GaSbO₄ (P2/c) was studied in LDA (VWN), where its calculated band gap E_g equals 1.40 eV.
Within LDA, HfPd₂In (P4/mmm) is found to have a calculated band gap E_g of 0.00 eV. Experiment gives HfPd2In (Heusler, Fm-3m) a band gap of 0 eV (a metal, no gap).
C₆H₄F₄Br₂As₂ (P1̄) was studied in RS-DDH, where its calculated band gap E_g equals 4.09 eV.
Within r²SCAN, In4Ga2P3As3 (P-4m2) is found to have a calculated band gap E_g of 0.69 eV.
ZrMn₆GaPb₅ (P6̄m2) was studied in HSE12s (remark: not the ground state), where its calculated band gap E_g equals 0.00 eV.
Within N12-SX, β-MoGe2 (I4/mmm) (+1.6% uniaxial strain along [110]) is found to have a calculated band gap E_g of 0.00 eV. Experimentally, unstrained MoGe2 (phase not stated) has a band gap of 0 eV (metallic, no gap).
CaSnBi₂O₈ (Imm2) was studied in HSE, where its calculated band gap E_g equals 0.41 eV.
Within HSE, CeAs₅ (P2₁/m) (at 3 GPa) is found to have a calculated band gap E_g of 0.00 eV.
Within OFR2, VPtS₂Se₂ (Pm) (remark: doubtful: the gap is so narrow that the bands may be crossed or inverted) is found to have a calculated band gap E_g of 0.11 eV.
Pd₈Cu (I4/mmm) was studied in r²SCAN+rVV10, where its calculated band gap E_g equals 0.00 eV.
Au₃Cd (I4/mmm) (under uniaxial strain of +2% in the [110] direction) was studied in GGA-PBEsol, where its calculated band gap E_g equals 0.00 eV.
Within HSE, In7GaP5Sb3 (R3m) (+1.5% biaxial strain in the (0001) plane, other dimensions held) is found to have a calculated band gap E_g of 0.00 eV.
HfO₂ (Pbcn) (uniaxial [001] strain of +1.5%, laterally clamped) was studied in HSE, where its calculated band gap E_g equals 6.24 eV. In the lab, unstrained HfO2 (phase not stated) shows a band gap of 5.8 eV (approximate).
Within r²SCAN, CoPdO₃ (R3c) (R3 atomic arrangement with 100% mixed pairs) is found to have a calculated band gap E_g of 0.00 eV.
Within GW (G0W0@HSE06), Ag₃PS₄ (I4̄2m) (-3% biaxial strain parallel to (001)) is found to have a calculated band gap E_g of 2.42 eV. When unstrained Ag3PS4 (Pmn21) is measured, the band gap is 2.43 eV (powder, diffuse reflectance).
Ag2Li2TiS4 (I-42m) was studied in PBE0, where its calculated band gap E_g equals 3.44 eV.
Within vdW-DF-cx, TaMn₂Ga (P4/mmm) (+2.4% biaxial strain parallel to (001)) is found to have a calculated band gap E_g of 0.00 eV.
Zr₆GeP₂ (P6̄2m) was studied in BEEF-vdW, where its calculated band gap E_g equals 0.00 eV.
Within HSE, ZnMg₂S₃ (P3m1) is found to have a calculated band gap E_g of 3.77 eV.
Pd₂PtCd₂O₈ (C2/m) (fixed Pd₂PtZn₂O₈ cell) was studied in HSE12, where its calculated band gap E_g equals 3.25 eV.
MgScPt2Ga2 (P-3m1) was studied in HSEsol, where its calculated band gap E_g equals 0.00 eV.
Within GGA-PBEsol, TaNbO₅ (Pm) (at 10 GPa) is found to have a calculated band gap E_g of 2.50 eV.
WMo₅N₃ (P3m1) (+1% biaxial strain parallel to (0001)) was studied in vdW-DF-C09, where its calculated band gap E_g equals 0.00 eV.
Within MGGAC, Cs₂CrClBr₅ (I4mm) (ferromagnetic (110) planes stacked antiferromagnetically) is found to have a calculated band gap E_g of 0.00 eV.